SnZrCa2O6 (Pmm2) was studied in PBEsol, where its calculated band gap equals 2.6 eV.
Within revPBE, zinc-blende tin monocarbide (F-43m) is found to have a calculated band gap of 0.8 eV.
Within PW91, Zn2PbPSb (P4mm) (under 2 GPa pressure) is found to have a density of states within about 0.2 eV of the Fermi level of 0.402 states/eV per atom.
Within PBEsol, ordered Mg0.2Zn0.8O (Imm2) (uniaxially strained by -1.2% along [010]) is found to have an energy relative to the unstrained cell of 0.647 meV/atom and a uniaxial stress, positive in tension of -1.369 GPa.
Within r2SCAN, MnRb3Ge2O7 (C2/c) is found to have a magnetic moment of 0.3 μB per atom.
Within HSE06@PBE, InAl5Sb6 (P31m) ((0001) plane strained biaxially by +1%) is found to have a calculated smallest direct gap of 1.343 eV.
Ti2La3N3O4 (I-4m2) (uniaxially strained by -1.5% along [001]) was studied in PBEsol, where its lattice constant a equals 3.922 Å, its lattice constant c equals 20.22 Å, its density equals 6.601 g/cm³, its mean distance to the nearest neighbour equals 2.119 Å, its shortest distance from N to its first shell of neighbours equals 1.904 Å and its longest distance from N to its first shell of neighbours equals 1.964 Å.
hexagonal molybdenum monophosphide (uniaxially strained by -3% along [11-20]) was studied in PBEsol, where its volume equals 14 Å³ per atom. Experiment gives unstrained MoP (P-6m2) a volume of 14.35 Å³/atom (diffraction).
Within BLYP, Ga6SbBi5 (Cm) (-4.5% uniaxial strain along [010]) is found to have a calculated band gap of 0.0 eV.
Within PBE0@PBE, ordered Si0.25Ge0.75C (P-43m) (uniaxial [001] strain of +2%, laterally clamped) is found to have a calculated band gap of 3.0 eV.
ordered TaSi1.5Ge0.5 (Amm2) was studied in AM05, where its formation energy equals -0.5 eV per atom.
ordered Ga1.5Al0.5O3 (Cm) (uniaxial [001] strain of +2%, laterally clamped) was studied in GFN1-xTB (tight binding), where its energy relative to the unstrained cell equals 3.063 meV/atom and its uniaxial stress, positive in tension equals 4.367 GPa.
Within PET-OMat-S (machine-learned potential), D0a AlCu3 ((001) plane strained biaxially by -3%) is found to have an energy relative to the unstrained cell of 16.86 meV/atom and a mean in-plane stress, positive in tension of -7.859 GPa.
Within revPBE+D3(BJ), a sheet of BN is found to have a mean in-plane Young's modulus of the sheet of 278.0 N/m.
SnGe2SiO8 (Pm) (-3% uniaxial strain along [010]) was studied in MACE-MPA-0 (machine-learned potential), where its volume equals 10 Å³ per atom.
Within r2SCAN, B2 RuAl (Pm-3m) (at 4 GPa) is found to have a density of states within about 0.2 eV of the Fermi level of 0.744 states/eV per atom, a mean Fermi velocity of 5.887 10⁵ m/s and a melting point of 2845 K. When RuAl (Pm-3m) at ambient pressure is measured, the melting point is 2306 K.
Within LDA, BiNbLi2O6 (R3) (uniaxially strained by +1% along [0001]) is found to have a volume of 11 Å³ per atom.
Ag2MgSiTe4 (Aem2) was studied in SevenNet-0 (machine-learned potential), where its shear modulus (Hill average) equals 7.84 GPa, its Young's modulus (Hill average) equals 21.87 GPa, its highest zone-centre vibration of the computed cell equals 337.8 cm⁻¹ and its energy relative to the I-4 order equals 55.22 meV/atom.
A freestanding sheet of ordered GeS1.5Se0.5 was studied in r2SCAN (remark: doubtful), where its ionization energy equals 6.1 eV.
Within PBE, digallium trisulfide (R-3) is found to have a density of 4.033 g/cm³, a mean distance to the nearest neighbour of 2.452 Å, a lattice constant a of 6.176 Å, a lattice constant c of 17.62 Å and a mean distance from the Ga site to its 6 nearest neighbours of 2.486 Å. Experimentally, Ga2S3 (hexagonal) has a density of 3.7 g/cm³.
GaInSSe (P-6m2) was studied in rVV10, where its bulk modulus equals 31 GPa.
CuCo2Hf (P3m1) was studied in PBE, where its magnetic moment equals 0.8 μB per atom.
Within MACE-MPA-0 (machine-learned potential), Bi4Ba8OH2 (I4/mmm) is found to have a formation energy of -1.1 eV per atom.
AuSbPBr (P3m1) (under 0.5 GPa pressure) was studied in r2SCAN+D4, where its volume equals 26 Å³ per atom.
CdI2-type hafnium(IV) sulfide ((0001) plane strained biaxially by +1.6%) was studied in PBE+D3(BJ), where its strain normal to the (0001) plane equals -0.638 %.
LiNbO3-type manganese metastannate ((0001) plane strained biaxially by -2%) was studied in PBEsol, where its volume equals 11 Å³ per atom. Experimentally, unstrained MnSnO3 (R-3) has a volume of 12.02 Å³/atom (diffraction).
A sheet of AuBr (+6% uniaxial strain in its plane, at right angles to a shortest lattice vector, other dimensions held) was studied in HSEsol, where its calculated band gap equals 3.2 eV.
Within EAM (force field), AlNi2Co (R-3m) (remark: doubtful: it relaxed to a cell whose proportions differ from the given one's by over 8%) is found to have a lowest optical phonon at the zone centre (negative if imaginary) of 83.98 cm⁻¹.
GeZrO4 (P-4m2) was studied in PBE, where its formation energy equals -2.3 eV per atom.
TiGeO4 (Cmmm) was studied in HSE06, where its calculated smallest direct gap equals 2.591 eV.
AlGaLi2Ge2 (R3m) (shear strain of +3.6% between the [11-20] and [0001] directions) was studied in PBE, where its lowest optical phonon at the zone centre (negative if imaginary) equals 62.37 cm⁻¹.
otavite (cadmium(II) carbonate) ((10-10) plane strained biaxially by +0.75%) was studied in PBEsol (remark: doubtful), where its hole mass (harmonic mean over directions) equals 1.657 m_e.